## monoclinic NaSb in P2_1/c
r2SCAN+D4 results
average volume per atom: 29.4 Å^3/atom
expt.: volume = 29.80 Å³/atom (diffraction)

## cubic Cs2SnI6 in Fm-3m
PBEsol results
average volume per atom: 42.9 Å^3/atom
expt.: volume = 43.67 Å³/atom (293 K, diffraction)

## orthorhombic PdSe2 in Pbca
HSE06+D3 results
average volume per atom: 20.9 Å^3/atom
expt.: volume = 21.20 Å³/atom (diffraction)

## B-type Sm2O3
BEEF-vdW results
average volume per atom: 15.4 Å^3/atom
expt.: volume = 14.97 Å³/atom (diffraction)

## hexagonal P4O10 in R3c
B3LYP results
average volume per atom: 18.9 Å^3/atom
expt.: volume = 14.48 Å³/atom (diffraction)

## IrSn2 in Fm-3m
r2SCAN+D4 results
average volume per atom: 21.3 Å^3/atom
expt.: volume = 21.22 Å³/atom (diffraction)

## orthorhombic BaSm2ZnO5 in Pnma
PBEsol results
average volume per atom: 14.3 Å^3/atom
expt.: volume = 14.66 Å³/atom (diffraction)

## PdCrO2 in R-3m
r2SCAN+D3 results
average volume per atom: 11.0 Å^3/atom

## orthorhombic NaBaP3O9 in P2_12_12_1
revPBE results
average volume per atom: 15.6 Å^3/atom
expt.: volume = 14.02 Å³/atom (diffraction)

## Na2CdGe2Se6 in Cc
r2SCAN0 results
average volume per atom: 27.7 Å^3/atom
expt.: volume = 27.11 Å³/atom (296 K, diffraction)

## orthorhombic K3Cu3Th2S7 in Cmcm
r2SCANh results
average volume per atom: 23.7 Å^3/atom
expt.: K3Cu3Th2S7 (Pbcn): volume = 23.32 Å³/atom (273 K, diffraction)

## wurtzite GaN in P6_3mc
r²SCAN results
average volume per atom: 11.4 Å^3/atom
expt.: volume = 11.52 Å³/atom (diffraction)

## half-Heusler ErPdSb
r2SCAN+D3 results
average volume per atom: 22.7 Å^3/atom

## HfPtSn in F-43m
revPBE+D3 results
average volume per atom: 20.9 Å^3/atom
expt.: volume = 20.94 Å³/atom (diffraction)

## cubic TiFe in Pm-3m
r2SCAN+rVV10 results
average volume per atom: 12.6 Å^3/atom
expt.: volume = 13.18 Å³/atom (diffraction)

## K4Ge(P2S6)2 in C2/c
r²SCAN results
average volume per atom: 26.8 Å^3/atom
expt.: volume = 25.91 Å³/atom (293 K, diffraction)

## stannite-type Cu2CoSnS4
r2SCAN+D3 results
average volume per atom: 19.0 Å^3/atom
expt.: volume = 19.63 Å³/atom (diffraction)

## Cs2AgSbCl6 double perovskite
PBE results
average volume per atom: 31.9 Å^3/atom
expt.: volume = 30.32 Å³/atom (213 K, diffraction)

## monoclinic WCl4 in C2/m
r2SCAN+D4 results
average volume per atom: 23.5 Å^3/atom

## zinc-blende ZnTe
r²SCAN results
average volume per atom: 28.7 Å^3/atom
expt.: volume = 28.22 Å³/atom (diffraction)

## NaAsSe2 in Pbca
HSE06+D3 results
average volume per atom: 23.6 Å^3/atom
expt.: volume = 26.13 Å³/atom (diffraction)

## A15 Mo3Ga in Pm-3n
optB88-vdW results
average volume per atom: 15.3 Å^3/atom
expt.: volume = 15.06 Å³/atom (65 K, diffraction)

## orthorhombic Fe7C3 in Pnma
optB88-vdW results
average volume per atom: 9.1 Å^3/atom
expt.: volume = 9.31 Å³/atom (diffraction)

## hexagonal Nd3Ni13B2 in P6/mmm
r²SCAN results
average volume per atom: 13.0 Å^3/atom
expt.: volume = 13.14 Å³/atom (diffraction)